NaAgF2 in No. 11, uniaxial strain ∥ [100]: +2% by LMBJ → calculated smallest valence-to-conduction band gap at the same k-point 4.075 eV
LuScB2O6 in No. 148, +1% axial strain along [0001] at fixed cross-section by mBJ → calculated smallest valence-to-conduction band gap at the same k-point 5.711 eV
Rb2PbCd2Se4 in No. 12, uniaxial strain ∥ [010]: +3% by hybrid DFT (HSE06) → calculated smallest valence-to-conduction band gap at the same k-point 2.699 eV
CdS in No. 136 by hybrid DFT (HSE06) → calculated smallest valence-to-conduction band gap at the same k-point 2.322 eV [measured: CdS (P63mc): band gap 2.4 eV (295 K)]
zinc-blende BeSe in F-43m, +3% biaxial strain in the (001) plane, other dimensions held by DD-r²SCANH → calculated smallest valence-to-conduction band gap at the same k-point 5.385 eV [measured: unstrained BeSe (zincblende, F-43m): smallest direct gap 5.5 eV (direct gap at zone centre)]
B2 CaO by DFT (r2SCAN) → calculated smallest valence-to-conduction band gap at the same k-point 3.584 eV [measured: CaO (NaCl structure, Fm-3m): smallest direct gap 6.88 eV (2 K, at X)]
Mg2Ge4Te2SSe3 in Cm by DFT (r2SCAN) → calculated smallest valence-to-conduction band gap at the same k-point 0.708 eV
MgSiPAs in I212121 by hybrid DFT (HSE06) → calculated smallest valence-to-conduction band gap at the same k-point 1.888 eV
CdPbF6 in No. 148, in the MgPbF6 lattice by hybrid DFT (HSE06) → calculated smallest valence-to-conduction band gap at the same k-point 4.529 eV
KAuO2 in No. 63 by vdW-DF2 (remark: doubtful: it relaxed to a cell whose proportions differ from the given one's by over 8%) → calculated smallest valence-to-conduction band gap at the same k-point 1.525 eV
Bi2PbSnO6 in No. 148 by M06-SX → calculated smallest valence-to-conduction band gap at the same k-point 2.970 eV
ordered Mg0.5Hg0.5S in No. 156 by DD-r²SCANH → calculated smallest valence-to-conduction band gap at the same k-point 2.000 eV
HfPb2GeO8 in No. 35, in the HfSn2GeO8 lattice by GW (G₀W₀@r²SCAN) → calculated smallest valence-to-conduction band gap at the same k-point 2.133 eV
monoclinic Cu2SiS3 by r²SCAN-L → calculated smallest valence-to-conduction band gap at the same k-point 1.389 eV [measured: band gap 2.56 eV (powder)]
Mg2HfO4 in No. 12 by PBEsol+U → calculated smallest valence-to-conduction band gap at the same k-point 3.870 eV
Ca2Y2AgAuSe2Te4 in No. 38, in the Sr2Y2AgAuSe2Te4 lattice by DFT (r2SCAN) → calculated smallest valence-to-conduction band gap at the same k-point 1.256 eV
roquesite (CuInS2), (100) biaxial strain, ε_∥ = -3%, ε_⊥ = 0 by WC (remark: doubtful: the gap is so narrow that the bands may be crossed or inverted) → calculated smallest valence-to-conduction band gap at the same k-point 0.134 eV [measured: unstrained CuInS2 (chalcopyrite, I-42d): band gap 1.55 eV (direct)]
In2Al3P4Sb in R3m, +1% biaxial strain in the (11-20) plane by hybrid DFT (HSE06) → calculated smallest valence-to-conduction band gap at the same k-point 1.111 eV, E(ε) − E(0) 2.257 meV atom⁻¹, average in-plane normal stress (+ tensile, − compressive) 1.482 GPa
SrPtO3 in No. 63 by WC → calculated smallest valence-to-conduction band gap at the same k-point 1.002 eV
TaNbSb2O10 in No. 38 by DFT-PBEsol → calculated smallest valence-to-conduction band gap at the same k-point 3.121 eV
AlBSb2 in No. 115 by hybrid DFT (HSE06) → calculated smallest valence-to-conduction band gap at the same k-point 0.784 eV
Ga3AlP2As2 in No. 156, +2.4% axial strain along [1-100] at fixed cross-section by DFT-PBEsol → calculated smallest valence-to-conduction band gap at the same k-point 0.754 eV
CsC2O2 in No. 12, uniaxial strain ∥ [010]: -1.2% by N12-SX → calculated smallest valence-to-conduction band gap at the same k-point 4.347 eV
LiSc2NbO6 in No. 146, (0001)-plane biaxial strain: +3% by optB88-vdW → calculated smallest valence-to-conduction band gap at the same k-point 3.751 eV
BaPdH6 in No. 166, in the SrPdH6 lattice by hybrid DFT (HSE06) → calculated smallest valence-to-conduction band gap at the same k-point 2.892 eV
CaMg2Se3 in No. 164 by hybrid DFT (HSE06) → calculated smallest valence-to-conduction band gap at the same k-point 3.463 eV
Cu2HgSiSeTe3 in No. 8, -3.6% axial strain along [100] at fixed cross-section by AM05 → calculated smallest valence-to-conduction band gap at the same k-point 0.178 eV
Sr2LaNbO6 in No. 12 by EV93 → calculated smallest valence-to-conduction band gap at the same k-point 3.644 eV
LaTlO3 in No. 194, in the LaInO3 lattice by hybrid DFT (HSE06) → calculated smallest valence-to-conduction band gap at the same k-point 3.069 eV
GeSi6C in P3m1, +1% biaxial strain in the (0001) plane by GFN1-xTB (tight binding) → calculated smallest valence-to-conduction band gap at the same k-point 0.351 eV
ordered AlP0.25As0.75 in No. 38 by hybrid DFT (HSE06) → calculated smallest valence-to-conduction band gap at the same k-point 2.079 eV
CuBC4N4 in No. 215, (001)-plane biaxial strain: -0.8% by hybrid DFT (HSE06) → calculated smallest valence-to-conduction band gap at the same k-point 4.979 eV